Calculated properties

With hybrid DFT (HSE06), we obtain for orthorhombic SrZn₂GaGe in No. 42 a density of states within about 0.4 eV of the Fermi level of 0.194 states/eV per atom.
In the lab, unstrained BaCrF6 (R-3m) shows a volume of 13.83 Å³/atom (diffraction). With MACE-MPA-0 (machine-learned potential), we obtain for rhombohedral BaCrF₆ in No. 166 (+0.5% biaxial strain in the (0001) plane) a volume of 15 Å³ per atom.
Calculations on cubic VFeCoSn in No. 216 with SevenNet-l3i5 (machine-learned potential) (remark: without LO-TO splitting) yield a top optical phonon of 219 cm⁻¹.
Calculations on triclinic CdAl₂SeTe₃ in No. 1 (-1.5% uniaxial strain along [010]) with hybrid DFT (HSE06) yield a theoretical band gap of 2.5 eV.
With DFT (LDA), we obtain for tetragonal Al₂ScSn in No. 123 (remark: without LO-TO splitting) a top optical phonon of 293 cm⁻¹.
With DFT-PBEsol, we obtain for orthorhombic cadmium silicon phosphide in No. 33 (on the lattice of ZnSiP2) (remark: without LO-TO splitting) a top optical phonon of 569 cm⁻¹.
Calculations on InGa2AlP4 in I-4 with DFT (r2SCAN) yield a highest zone-centre vibration of the computed cell of 423.0 cm⁻¹ and an energy of mixing from In3AlP4 and Ga3AlP4 in the I-42m structure of 9.749 meV/atom.
With DFT-PBEsol, we obtain for orthorhombic TaMo₅ in No. 65 (at 15 GPa) a theoretical band gap of 0.0 eV.